Simulation summary

PBEsol predicts that AgLa₂OSb₂ (space group C2/m, #12) has a volume of 24.6 A^3/atom.

r2SCAN+rVV10 gives the Ti-Au compound TiAu₃ (space group Pm3̄m, #221) a volume of 17.4 A^3/atom.

r2SCAN+rVV10 predicts that HfS₂Se₂Ti (space group Cm, #8) has a volume of 22.3 A^3/atom.

rVV10 gives C₁₂H₁₄Cl₂N₂O₈ (space group P1̄, #2) (at 3 GPa) a volume of 8.8 A^3/atom. In experiments on C12H14Cl2N2O8 (P-1) at ambient pressure, the volume is 10.17 Å³/atom (120 K, diffraction).

HSE03 gives hcp Cu (space group P6₃/mmc, #194) a volume of 12.0 A^3/atom. Experiment gives Cu (Fm-3m) a volume of 11.49 Å³/atom (180 K, diffraction).

PBEsol gives lanthanum copper oxide (La₄CuO₇) (space group C2/m, #12) (at 20 GPa) a volume of 13.1 A^3/atom.

BEEF-vdW gives Hg₄MgS₂Se₃ (space group R3m, #160) (under biaxial strain of -0.75% in the (0001) plane) a volume of 29.0 A^3/atom.

PBEsol predicts that the Ti-Ni compound Ti₃Ni₅ (space group Cmmm, #65) has a volume of 12.3 A^3/atom.

MACE-MPA-0 (machine-learned potential) predicts that CsGeSb (space group P6₃mc, #186) has a volume of 35.9 A^3/atom.

PBEsol predicts that tin telluride (Sn₂Te₃) (space group R3̄m, #166) has a volume of 30.8 A^3/atom.

PBEsol gives tantalum carbide (Ta₂C) (space group Pnma, #62) a volume of 13.6 A^3/atom. When Ta2C (P-3m1) is measured, the volume is 13.77 Å³/atom (293 K, diffraction).

PET-OMat-S (machine-learned potential) gives Ba6NiCu (space group P-31c) a volume of 49.8 A^3/atom.

PBEsol predicts that the Fe-Co-Pt-Ni compound Fe₄Co₄PtNi (space group Amm2, #38) (uniaxial [001] strain of -1.5%) has a volume of 11.2 A^3/atom.

SevenNet-l3i5 (machine-learned potential) predicts that CGd₂N₂O₂ (space group P3̄m1, #164) (under biaxial strain of +1.6% in the (0001) plane) has a volume of 15.1 A^3/atom.

r²SCAN predicts that Rb2AgAuH6 (space group I4/mmm) has a volume of 16.1 A^3/atom.

PBEsol gives PdCo2NiGe4 (space group Pm) a volume of 13.6 A^3/atom.

PBEsol gives lanthanum gold zinc silicide (LaAuZn₂Si) (space group Imm2, #44) (uniaxial [100] strain of -1.2%) a volume of 18.8 A^3/atom.

SevenNet-l3i5 (machine-learned potential) gives the V-Fe-Co compound V₃Fe₂Co₃ (space group Pm, #6) a volume of 11.5 A^3/atom.

HSE06+D3 predicts that hafnium zirconium tin selenide (Hf₂ZrSn₂Se₁₀) (space group P3̄m1, #164) (under biaxial strain of -2% in the (0001) plane) has a volume of 25.3 A^3/atom.

PBEsol predicts that As₂B₅P₃ (space group C2, #5) has a volume of 12.3 A^3/atom.

PET-MAD-S 1.6 (machine-learned potential) gives potassium lithium gallium fluoride (K₂LiGaF₆) (space group Fm3̄m, #225) a volume of 12.5 A^3/atom.

MACE-MPA-0+D3(BJ) (machine-learned potential) predicts that rubidium potassium cadmium oxide (RbKCdO₂) (space group I4mm, #107) (under biaxial strain of -3% in the (001) plane) has a volume of 22.4 A^3/atom.

PBEsol gives antifluorite Cl₆K₂Re (uniaxial [001] strain of +1.5%) (remark: not the ground state) a volume of 26.1 A^3/atom. In the lab, unstrained Cl6K2Re (Fm-3m) shows a volume of 26.64 Å³/atom (diffraction).

HSE06 predicts that the Zr-Ru-Ni-Bi compound Zr₂RuNiBi₂ (space group I4̄2d, #122) has a volume of 20.8 A^3/atom.

PET-OMat-S+D3(BJ) (machine-learned potential) gives ordered CrS₁.₅Se₀.₅ (space group P3m1, #156) (under biaxial strain of -0.5% in the (0001) plane) a volume of 15.9 A^3/atom.

r2SCAN+D3(BJ) predicts that nitronium nitrate (N2O5) (space group P63/mmc) (at 0.5 GPa) has a volume of 11.1 A^3/atom. When N2O5 (P63/mmc) at ambient pressure is measured, the volume is 11.89 Å³/atom (diffraction).

r²SCAN predicts that WTa2VC3 (space group R3m) has a volume of 11.4 A^3/atom.

PET-OMat-S (machine-learned potential) predicts that Ag3TaSeTe3 (space group R3m) has a volume of 27.3 A^3/atom.

r²SCAN predicts that ordered Sr₀.₅Ca₀.₅F₂ (space group Cmcm, #63) has a volume of 17.8 A^3/atom.

r2SCAN+rVV10 gives scandium cobalt gallium germanide (Sc₃CoGa₃Ge₂) (space group P6̄2m, #189) a volume of 16.5 A^3/atom.

LDA predicts that the Ca-Li-Ga compound CaLiGa₃ (space group I4̄m2, #119) (uniaxial [100] strain of -3%) has a volume of 18.0 A^3/atom.

r²SCAN predicts that the Li-Zr-Pd-Tl compound LiZrPdTl (space group P4̄3m, #215) has a volume of 17.9 A^3/atom.